DFT results

formula	space group	case	theory	remark	result	experimental value
RuGa2	#70	-	r2SCAN	-	shear modulus (Hill average) 100.3 GPa; Young's modulus (Hill average) 253.8 GPa; Poisson's ratio (Hill average) 0.264; longitudinal speed of sound in a polycrystal 5.739 km/s; transverse speed of sound in a polycrystal 3.248 km/s	-
TiTaAl2	I4/mmm	-	r2SCAN	-	volume 16 Å³ per atom	-
Sc2PbSnO6	P4/mmm	-	SevenNet-l3i5 (machine-learned potential)	without LO-TO splitting	highest zone-center phonon frequency 685 cm⁻¹	-
ScIn2AlN4	P-42m	-	PBE	-	mean electron effective mass 0.22 electron masses	-
InGaSSe	#160	-	MACE-MPA-0+D3(BJ) (machine-learned potential)	-	lowest optical phonon at the zone centre (negative if imaginary) 54.55 cm⁻¹	-
Mn2PtPd2Ni3	#25	-	PBEsol	-	volume 13 Å³ per atom	-
Mo4SSeTe6	#6	-0.5% uniaxial strain parallel to [010]	r2SCAN+D3(BJ)	-	volume 24 Å³ per atom	-
zinc gallium selenide (ZnGa2Se4)	-	2D sheet, in the ZnGa2S4 lattice	HSE06	-	electron affinity 3.0 eV	-
Ti8N5	#115	-	r2SCAN+rVV10	-	density of states within about 0.4 eV of the Fermi level 0.547 states/eV per atom	-
InAuSb2	#156	in the InGaSb2 lattice	PBE+SOC	-	density of states within about 0.2 eV of the Fermi level 0.812 states/eV per atom	-
GaBP2	#24	-	PBE+D3(BJ)	-	mean electron effective mass 0.29 electron masses	-
ordered W0.5Mo0.5S2	-	2D sheet, -1.5% in-plane biaxial strain	r2SCAN	-	electron affinity 4.0 eV	-
AlGaO3	R3c	-	PBE	-	lowest optical phonon at the zone centre (negative if imaginary) 180.9 cm⁻¹	-
Ti3Co3Ge2Si	#174	-	PET-OMat-S (machine-learned potential)	-	formation energy -0.7 eV per atom	-
K2Ca2Cl5Br	#65	-	PET-MAD-S 1.6+D3(BJ) (machine-learned potential)	-	lowest optical phonon at the zone centre (negative if imaginary) -73.95 cm⁻¹	-
Ba4Cu2O3S3	#8	-	MACE-MPA-0 (machine-learned potential)	-	formation energy -1.6 eV per atom	-
KNaGa2Te4	I422	-	PBEsol	-	volume 29 Å³ per atom	-
trisodium oxybromide (Na3OBr)	#221	-	PBE	-	mean electron effective mass 0.30 electron masses	-
RuAsBr	#187	-	PBE	-	net magnetic moment 0.0 μB per atom	-
LaIn2N3	#164	P3m1 configuration, 33% heteroatomic pairs	r2SCAN+SOC	-	volume 14 Å³ per atom	-
tetragonal hafnium oxide	-	-	PBE	doubtful: it includes the strain energy of another functional's geometry	energy relative to the Pbca structure 45.74 meV/atom	-
manganese arsenide (MnAs)	#194	-	PBEsol	-	density of states within about 0.2 eV of the Fermi level 0.730 states/eV per atom; mean Fermi velocity 3.324 10⁵ m/s; spin polarisation near the Fermi level -16.19 %; largest spin moment on one atom 2.486 μB	ordered moment = 3.3 μB (for Mn, 4 K, neutron diffraction)
titanium orthosilicate (TiSiO4)	#109	external pressure of 3 GPa	PBE	-	calculated smallest direct gap 1.569 eV	-
Zn2PbBi	Pm	-	PBEsol+D3	doubtful: it includes the strain energy of another functional's geometry	formation energy 0.1 eV per atom	-